Ag3Pt in I4/mmm by SOGGA → V/N 15.9 A^3/atom
TaKO3 in Pm-3m, (110) plane strained biaxially by -1% by MACE-MPA-0 (machine-learned potential) → V/N 12.9 A^3/atom; vs experiment: unstrained TaKO3 (Pm-3m): volume 12.69 Å³/atom (298 K, diffraction)
BaSe in P63/mmc by SevenNet-0 (machine-learned potential) → V/N 37.7 A^3/atom; vs experiment: BaSe (Fm-3m): volume 35.94 Å³/atom (diffraction)
Ni8As2P in C2/m by PET-OMat-S (machine-learned potential) → V/N 11.7 A^3/atom
Cr2InAlO8 in P-3m1 by PBEsol → V/N 14.3 A^3/atom
MgUSr2O6 in Fm-3m by HSE12s → V/N 13.6 A^3/atom
GeSb2Se4 in I-4m2 by PET-OMat-S (machine-learned potential) → V/N 26.8 A^3/atom
TaCoNiTi in F-43m by r²SCAN (remark: doubtful: the cells may be in different spin or electronic states, so their differences needn't come from the stated change) → V/N 14.0 A^3/atom
PbCsBr3 in Cmcm, [100] axis strained uniaxially by +2% by PET-OMat-S (machine-learned potential) → V/N 41.1 A^3/atom; vs experiment: unstrained PbCsBr3 (Pnma): volume 39.83 Å³/atom (diffraction)
GaBr2 in C2/m, P = 1.5 GPa by r²SCAN+rVV10 → V/N 28.9 A^3/atom
15R-SiC in R3m, +1.6% uniaxial strain along [1-100] by PET-OMAD-S (machine-learned potential) → V/N 10.5 A^3/atom; vs experiment: unstrained SiC (P3m1): volume 10.33 Å³/atom (diffraction)
HfSn3S6Te2 in P3m1 by r²SCAN+D3(BJ) → V/N 24.9 A^3/atom